Simulation summary

compound; symmetry; system; experimental value; method; remark; result
Zr3Pd4; R-3; Li substituting for Pd (site 2 of 3), 1 in 16; -; r²SCAN+rVV10; -; substitutional energy 1.21 eV
Ca3AuSn3Ge2(10-10) surface; No. 189; 6.5-Å-thick slab; -; PET-OMAD-S (machine-learned potential); -; specific surface energy 0.60 J/m²
In2Te3; -; Al substituting for In (site 1 of 2) in a sheet, 1 in 14; -; HSE06; -; ionization potential (IP) 5.13 eV
NiAgCu2Al6; No. 156; manganese on the nickel site, substitution level 1/4; -; r²SCAN; -; "lattice parameter a 4.155 Å; unit-cell edge length c 10.04 Å; mean dopant–neighbour distance over the 11 closest atoms 2.581 Å; atomic volume change ΔΩ/Ω_0 0.330 %"
HfTaB4; P6/mmm; -; -; r²SCAN+SOC; -; calculated electronic band gap 0.00 eV
MgHgTe2(100) surface; No. 31; 11.5-Å-thick slab; -; HSE06; -; "average nearest-neighbour interatomic distance 2.769 Å; film thickness (nucleus to nucleus) 9.712 Å; closest atom–atom distance 2.733 Å"
Sr3Au2Sn4; No. 12; -; -; r²SCAN; -; elastic Debye temperature θ_D 206.0 K
Ca2IrPdZn; Imm2; (100) surface, 4.2 Å film; -; HSE06; -; N(E) within ~0.2 eV of E_F 0.469 states/eV per atom
HfNAt; Pmmn; -; -; PET-MAD-S 1.6+D3(BJ) (machine-learned potential); -; "Voigt–Reuss–Hill shear modulus 28.48 GPa; Young's modulus (Voigt–Reuss–Hill average) 69.95 GPa; ν_H 0.228"
Tl2ReBr6; C2/m; -; -; rVV10; "not the ground state; doubtful"; harmonic mean of the directional hole effective masses 1.928 m_e
Be2Ru; P63/mmc; (10-10) surface, 11.2 Å film; -; PET-OMat-S (machine-learned potential); -; specific surface energy 2.84 J/m²
Ga6Al2As3Sb5; No. 6; neutral gallium vacancy (site 2 of 6), pure-element reservoirs, 32-atom supercell; -; PBEsol; doubtful; defect formation energy 1.99 eV
RuFe2Al3; P4/mmm; -; -; MGGAC; -; "N(E) within ~0.4 eV of E_F 0.550 states/eV per atom; spin polarisation near the Fermi level -50.33 %; maximum spin magnetic moment on a single atom 2.293 μ_B"
Al3C; No. 166; silicon on the aluminum site (12-fold site), substitution level 1/21; -; TASK; -; N(E) within ~0.4 eV of E_F 0.190 states/eV per atom
MoNi3(10-10) surface; No. 194; 13.0-Å-thick slab; -; HSE06; -; N(E) within ~0.2 eV of E_F 0.429 states/eV per atom
Ag2CO3; P21/m; Ir substituting for Ag, 6.25% Ir; undoped Ag2CO3 (monoclinic, P21/m): band gap 2.5 eV; HSE06; -; "calculated largest energy gap near the Fermi level 1.389 eV; calculated energy of the lowest unoccupied state relative to the highest occupied state 1.389 eV"
Mg3Cd3S2Se4; Cm; Bi substituting for Se (site 2 of 4), 1 in 12; -; PBEsol; -; "calculated largest energy gap near the Fermi level 0.470 eV; calculated energy of the lowest unoccupied state relative to the highest occupied state 0.000 eV"
In4GaTe5; Immm; -; -; PBEsol; doubtful; N(E) within ~0.2 eV of E_F 0.455 states/eV per atom
IrO2; P42/mnm; -; a = 4.499, c = 3.153 Å (rutile, 300 K, synchrotron powder XRD); r²SCAN; -; "lattice parameter a 4.487 Å; unit-cell edge length c 3.162 Å"
VNi8; No. 139; -; -; MACE-MPA-0 (machine-learned potential); -; "Voigt–Reuss–Hill shear modulus 94.10 GPa; Young's modulus (Voigt–Reuss–Hill average) 246.0 GPa; c11 360.7 GPa; c12 100.2 GPa; c13 176.8 GPa; c33 282.1 GPa"
orthorhombic Pt3Si(100) surface; -; 13.8-Å-thick slab; -; r²SCAN; -; "average nearest-neighbour interatomic distance 2.357 Å; film thickness (nucleus to nucleus) 12.86 Å; closest atom–atom distance 2.265 Å"
15R-SiC; -; germanium on the silicon site (site 5 of 5), substitution level 1/35; undoped SiC (15R, R3m): band gap 3.0 eV (indirect); HSE06; -; "calculated largest energy gap near the Fermi level 2.904 eV; calculated energy of the lowest unoccupied state relative to the highest occupied state 2.904 eV"
RbTi5Se8; No. 12; neutral selenium vacancy (site 1 of 4), pure-element reservoirs, 28-atom supercell; -; PBEsol; doubtful: it relaxed to a cell whose proportions differ from the given one's by over 8%; defect formation energy 3.56 eV
YPt6B2; No. 162; chlorine on the boron site, substitution level 1/6; -; PET-OMAD-S (machine-learned potential); -; substitutional energy 1.35 eV